A neutral N interstitial in BaTa5O8 [P4/m] (28-atom cell, from the pure elements) was studied in optB86b-vdW (remark: doubtful: it includes the strain energy of another functional's geometry), where its formation enthalpy equals -0.53 eV.

The neutral H interstitial (Hᵢ) in Y₈P₃S₄ [C2/m] (30-atom supercell, elemental reference states) was studied in PET-MAD-S 1.6 (machine-learned potential), where its formation enthalpy equals -0.24 eV.

Within MACE-MPA-0 (machine-learned potential), Hg2MgO3 [Cmc21] is found to have a V/N of 16.1 Å^3/atom.

A neutral P antisite on the Ga site (PGa) (site 2 of 5) in ordered In₀.₃₇₅Ga₀.₆₂₅P [Cm] (48-atom supercell) was studied in DFT (PBEsol), where its computed energy of the lowest unoccupied state relative to the highest occupied state equals 0.000 eV.

The neutral H interstitial (Hᵢ) in Y₆As₅Bi [C2/m] (36-atom supercell) was studied in HSE06 hybrid DFT, where its electronic density of states near the Fermi level (within about 0.4 eV) equals 0.112 states/eV per atom.

The (11-20) surface of ZrTa2NbN4 [P-6m2] (4.5 Å film) was studied in r2SCAN meta-GGA, where its surface energy γ equals 2.60 J/m².

Within r2SCAN meta-GGA, Ti substituting for Lu (TiLu) in orthorhombic LaLuO₃ (1/8 substitution) is found to have a substitution energy E_sub of 1.80 eV.

W substituting for Ag (WAg) in AgNCO [P2₁/m] (1/8 substitution) was studied in rVV10, where its net spin magnetisation per cell equals 4.983 μ_B and its maximum local spin moment equals 2.081 μ_B.

The (11-20) facet of LiNbO3-type LiUO₃ (5.4 Å slab) was studied in r2SCAN meta-GGA, where its ionization potential (IP) equals 4.17 eV.

Within EAM (force field), Ta₄Mo [I4/m] is found to have a compression modulus of 205 GPa.

Within PET-OMat-S (machine-learned potential), TiNbV [P4/nmm] is found to have a V/N of 16.4 Å^3/atom.

Within MACE-MPA-0 (machine-learned potential), ordered Mg₀.₅Zn₀.₅Se₀.₇₅Te₀.₂₅ [Cm] is found to have a V/N of 27.0 Å^3/atom.

GaPb₅STe₅ [P1] (closely spaced dopants) was studied in vdW-DF2 (remark: doubtful: it includes the strain energy of another functional's geometry), where its defect pairing energy (negative when pairing is favourable) equals -0.287 eV.

Within MEAM (force field), the (110) surface of CoNi3 [P4/mmm] (3.5 Å film) is found to have a surface energy γ of 1.92 J/m².

Pd3Pt2Ag3 [Amm2] was studied in r2SCAN meta-GGA, where its mass density equals 13.62 g/cm^3, its mean NN distance equals 2.755 Å, its a equals 2.786 Å, its length of lattice vector b equals 15.90 Å, its c-axis lattice parameter equals 5.688 Å and its average distance from Pt to its 12 nearest neighbors equals 2.806 Å.

Within v2-sregTM, TaW4Si10 [I4/mmm] is found to have an electronic density of states near the Fermi level (within about 0.4 eV) of 0.172 states/eV per atom.

The (100) surface of NaBTiO4 [I-4] (7.4 Å film) was studied in r2SCAN+D3(BJ)-ATM, where its electron affinity equals 4.11 eV.

Within r2SCAN+rVV10, the (110) facet of YNiF₅ [C2/c] (10.1 Å slab) (remark: not the ground state) is found to have an ionization potential (IP) of 7.74 eV.

Within DFT-LDA, a neutral vacancy on the Mg sublattice (VMg) in ordered Mg₀.₂₅Cd₀.₅Zn₀.₂₅Se [P-42m] (32-atom supercell) (remark: doubtful) is found to have a net spin magnetisation per cell of 0.001 μ_B.

The (110) surface of YbPdBi [F-43m] (7.0 Å film) was studied in DFT (PBEsol), where its WF equals 3.83 eV.

The (11-20) facet of Hf₂CSb [R-3m] (6.8 Å slab) was studied in r2SCAN meta-GGA, where its mean NN distance equals 2.393 Å, its distance between the top and bottom atomic planes of the slab equals 5.755 Å and its minimum interatomic distance equals 2.158 Å.

Within r2SCAN meta-GGA, a (010) slab of Ni₅Si (approximately 11 Å thick, with Cu on the outermost Ni sites) is found to have an electronic density of states near the Fermi level (within about 0.2 eV) of 0.831 states/eV per atom.

Within vdW-DF3-opt1, the (110) facet of RhPdZnGa [F-43m] (4.2 Å slab) (remark: doubtful: it includes the strain energy of another functional's geometry) is found to have a surface energy γ of 1.55 J/m².

The (10-10) facet of MgCu₃Zn₂ [P6₃/mmc] (10.8 Å slab) was studied in DFT (PBEsol), where its surface energy γ equals 1.65 J/m².

Within HSE06 hybrid DFT, the neutral F interstitial (Fᵢ) in ordered CuGa₀.₅Al₀.₅O₂ [Pmma] (32-atom supercell) is found to have a computed largest energy gap near the Fermi level of 0.817 eV, a computed energy of the lowest unoccupied state relative to the highest occupied state of 0.622 eV, a net spin magnetisation per cell of 1 μ_B and a maximum local spin moment of 0.579 μ_B. In experiments on undoped CuGa0.5Al0.5O2 (alloy, R-3m), the band gap is 2.84 eV (optical absorption).

Within PET-OMat-S (machine-learned potential), Mn3Fe3Sn2 [Pm] is found to have a ΔH_f of 0.06 eV atom⁻¹.

Within r2SCAN meta-GGA, Ta3Ru [P4/mmm] is found to have an electronic density of states near the Fermi level (within about 0.4 eV) of 0.474 states/eV per atom.

Within DFT (PBEsol), Sc₄SnSe₂S [Imma] is found to have a V/N of 20.3 Å^3/atom.

The (11-20) facet of HfTi₂C₂N [P3m1] (7.8 Å slab) was studied in PET-OMat-S (machine-learned potential), where its surface energy γ equals 3.12 J/m².

Within r2SCAN meta-GGA, the (100) facet of CaY₃Zr₂N₆ [C2/m] (7.1 Å slab) is found to have a WF of 2.18 eV.

A (101) slab of NiCuIn₄ (approx. thickness: 7 Å, orientation: {111} (parent cubic basis), substitution: Au for outermost In) was studied in HISS, where its WF equals 4.87 eV.

A neutral In antisite on the Pt site (InPt) (next to 6 In and 2 Pt) in Pt₃In₄ [R-3m] (28-atom supercell) was studied in rVV10, where its electronic density of states near the Fermi level (within about 0.4 eV) equals 0.417 states/eV per atom.